formula, space group, case, theory, remark, formation enthalpy [eV atom⁻¹], measured
alpha-Si3N4, P31c, -, GGA-PBE, doubtful: it includes the strain energy of another functional's geometry, -1.20, formation enthalpy = -828.9 kJ/mol (α)
HfTiN2, P4/mmm, -, GGA-PBE, doubtful: it includes the strain energy of another functional's geometry, -1.81, -
CuGaI4, C2/m, -, PET-OMAD-S (machine-learned potential), doubtful: it includes the strain energy of another functional's geometry, -0.40, -
Ba2YScSe5, Cmc2_1, -, r²SCAN, -, -2.23, -
WNi4, I4/m, -, GGA-PBE, -, -0.11, -
KNi2In9, P6/mmm, -, MACE-MPA-0 (machine-learned potential), -, -0.13, -
Sn2GeS3Se3, P31m, -, PET-MAD-S 1.6+D3(BJ) (machine-learned potential), -, -0.40, -
zirconium triselenide, P2_1/m, -, PBE+D3(BJ), -, -1.09, -
LaSiGeTaO8, I-4m2, -, GGA-PBEsol, -, -2.66, -
Al3PAs2, P3m1, -, PBE+D3(BJ), doubtful: it includes the strain energy of another functional's geometry, -0.46, -
columbium carbide, P6_3/mmc, -, r²SCAN, -, -0.59, NbC (Fm-3m): formation enthalpy = -138 kJ/mol (298 K)
Ta4Mo2SiCN4, Imm2, -, GGA-PBE, -, -0.49, -
InAl2GaO6, R3, -, GGA-PBE, -, -2.31, -
SnBiSbTe4, C2/m, "2D sheet, 1-layer", r2SCAN+rVV10, -, -0.18, -
MgZnSe2, P3m1, -, PET-OMat-S+D3(BJ) (machine-learned potential), -, -0.92, -
BiSbTe3, P2/m, -, PET-OMat-S+D3(BJ) (machine-learned potential), -, -0.17, -
Hf3Ti3O, Cm, -, GGA-PBEsol, doubtful: it includes the strain energy of another functional's geometry, -0.80, -
Mg3Cu2Ag3, C222, -, GGA-PBEsol, -, -0.10, -
NbOBrI, C2, -, PBE+D3(BJ), -, -1.63, -
GeSi3, C2/m, -, r²SCAN, doubtful: it includes the strain energy of another functional's geometry, 0.02, -
YNbO4, P2/c, -, WC, doubtful: it includes the strain energy of another functional's geometry, -3.29, -
ScNbInC, P6_3mc, -, r²SCAN, doubtful: it includes the strain energy of another functional's geometry, -0.69, -
GST225, Cm, -, GGA-PBE, -, -0.07, "Ge2Sb2Te5 (layered tetradymite-like, P-3m1): formation enthalpy = -96.16 kJ/mol, or -0.1107 eV/atom (298 K, silver-saturated, extrapolated from 455-505 K, EMF of galvanic cells)"
D023 zirconium trialuminide, I4/mmm, -, PET-MAD-S 1.6 (machine-learned potential), -, -0.51, formation enthalpy = -196 kJ/mol (Knudsen effusion)